Calculated properties

As measured, TiO2 (I41/amd) has a thermal conductivity of 13.9 W/(m K) (film, 345 nm, in the basal plane, 295 K, beam-offset time-domain thermoreflectance) and a thermal conductivity of 4.3 W/(m K) (film, 345 nm, along c, 295 K, time-domain thermoreflectance). As measured, TiO2 (anatase, I41/amd) has a thermal conductivity of 5.7 W/(m K) (300 nm polycrystalline sputtered film, through-thickness, electrical conductivity below 3 S/m, pulsed light heating thermoreflectance).
Task: estimate the PBEsol result for anatase TiO$_{2}$ (No. 141) (+1.6% biaxial strain parallel to (001)).
Answer: lowest zone-centre optic mode frequency (negative when imaginary) 108.1 cm^-1, mean phonon thermal conductivity κ$_{ph}$ at a temperature of 300 K 6.830 W m-1 K-1, 300 K lattice thermal conductivity (LTC) transverse to the c axis 8.146 W m-1 K-1, c-axis phonon thermal conductivity κ$_{ph}$ at T = 300 K 4.198 W m-1 K-1 and orientation-averaged phonon thermal conductivity at 300 K for isotopically pure material 6.843 W m-1 K-1

Q: What does MS1 give for Ti$_{3}$B$_{2}$ (No. 127)?
A: The mean atomic volume is 11.8 Å³ per atom.

Task: estimate the PET-OMAD-S (machine-learned potential) result for AgPN2 (I-42d) (at 8 GPa).
Answer: mean atomic volume 10.5 Å³ per atom

Task: estimate the PBEsol result for Zr$_{6}$Si$_{2}$Al (No. 189).
Answer: elastic stiffness constant C$_{44}$ 68.04 GPa, ν (Hill average) 0.308, longitudinal wave velocity of the polycrystalline aggregate 5.705 km/s, isotropic aggregate V$_{S}$ 3.004 km/s and θ$_{D}$ from the mean sound velocity 370.2 K

In the lab, SiC (P63mc) shows a thermal conductivity of 4.9 W/(cm K) (6H, 293 K, doping 1e17 cm-3), a thermal conductivity of 490 W/(m K) (6H, single crystal, in the basal plane, 300 K, high purity) and a thermal conductivity of 273 W/(m K) (6H, single crystal, along c, 300 K, semi-insulating).
Task: estimate the PET-OMat-S (machine-learned potential) result for moissanite-6H (SiC).
Answer: mean phonon thermal conductivity κ$_{ph}$ at a temperature of 300 K 313.7 W m-1 K-1, 300 K lattice thermal conductivity (LTC) transverse to the c axis 348.0 W m-1 K-1, c-axis phonon thermal conductivity κ$_{ph}$ at T = 300 K 245.1 W m-1 K-1 and orientation-averaged phonon thermal conductivity at 300 K for isotopically pure material 351.6 W m-1 K-1

Q: What does r2SCAN give for Ir$_{6}$Zn$_{3}$Al$_{2}$Ga (No. 71) (+2.4% shear deformation between [001] and [010]) (remark: without LO-TO splitting)?
A: The maximum zone-center phonon frequency (no LO-TO splitting) is 343 cm^-1.

Q: What does HISS+SOC give for Ga$_{5}$N$_{2}$PAs$_{2}$ (No. 8)?
A: The mean atomic volume is 16.7 Å³ per atom.

Task: estimate the PBEsol result for ordered ZnS$_{0.25}$Se$_{0.5}$Te$_{0.25}$ (No. 65).
Answer: electronic density of states near the Fermi level (within about 0.2 eV) 0.263 states/eV per atom, VRH shear modulus G 33.00 GPa, polycrystalline Young's modulus (Hill) 87.04 GPa, ν (Hill average) 0.319, longitudinal wave velocity of the polycrystalline aggregate 4.396 km/s and isotropic aggregate V$_{S}$ 2.267 km/s

Q: What does PBEsol give for Rb$_{5}$AuI$_{4}$ (No. 139) (remark: without LO-TO splitting)?
A: The maximum zone-center phonon frequency (no LO-TO splitting) is 90 cm^-1.

Task: estimate the mBEEF result for Ba$_{4}$MgS$_{5}$ (No. 166).
Answer: formation enthalpy -2.15 eV/atom

As measured, Au5Sn (R32) has a formation enthalpy of -34.8 kJ/mol (ζ′, hcp).
Task: estimate the AM05 result for ζ′-Au$_{5}$Sn.
Answer: formation enthalpy -0.07 eV/atom

Task: estimate the LDA result for ordered KNaSe$_{0.5}$Te$_{0.5}$ (No. 99) (remark: without LO-TO splitting).
Answer: maximum zone-center phonon frequency (no LO-TO splitting) 209 cm^-1

Q: What does AM05 give for Fe$_{2}$Co (No. 139) (at a pressure of 12 GPa)?
A: The mean atomic volume is 10.5 Å³ per atom.

Task: estimate the r2SCAN result for WNb$_{6}$Pd (No. 139).
Answer: density 10.14 g/cm³, average nearest-neighbor distance ⟨d$_{NN}$⟩ 2.810 Å, cell length a 4.606 Å, c 13.08 Å and avg. NN distance at the W site (14 neighbors) 2.998 Å

Q: What does optB88-vdW give for L21 TiCu$_{2}$Al?
A: The electronic density of states near the Fermi level (within about 0.2 eV) is 0.454 states/eV per atom and the avg. Fermi velocity v$_{F}$ is 4.664 10⁵ m/s.

Task: estimate the r2SCAN result for LuZrF6 (Fm-3m).
Answer: density 4.138 g/cm³, average nearest-neighbor distance ⟨d$_{NN}$⟩ 2.109 Å, cell length a 8.482 Å and avg. NN distance at the Lu site (6 neighbors) 2.136 Å

Q: What does PBEsol give for Cu$_{3}$AgCl$_{4}$ (No. 121) (+0.8% biaxial strain parallel to (001))?
A: The elastic strain energy is 0.199 meV per atom and the avg. in-plane stress (+ = tension) is 0.199 GPa.

Q: What does HSE06 give for RaTe (No. 225)?
A: The calculated direct band gap is 2.859 eV.

Task: estimate the r2SCAN+D3(BJ) result for LaAuAs (No. 194).
Answer: mean atomic volume 23.4 Å³ per atom

Task: estimate the BLYP result for Zr3ScSb2 (P-4m2).
Answer: electronic density of states near the Fermi level (within about 0.4 eV) 0.834 states/eV per atom

Q: What does PBEsol give for MgCO3 (P321) (+1% uniaxial strain along [0001])?
A: The elastic strain energy is 0.326 meV per atom and the σ (uniaxial, tension positive) is 1.405 GPa.

Q: What does HSE06 give for LaNaOSe (No. 129) (remark: doubtful: it includes the strain energy of another functional's geometry)?
A: The formation enthalpy is -2.43 eV/atom.

Q: What does PBEsol give for SrMgSi (P42/mmc)?
A: The formation enthalpy is -0.10 eV/atom.

Q: What does r2SCAN give for ordered Ga$_{0.4}$Al$_{0.6}$P (No. 44)?
A: The mean atomic volume is 20.4 Å³ per atom.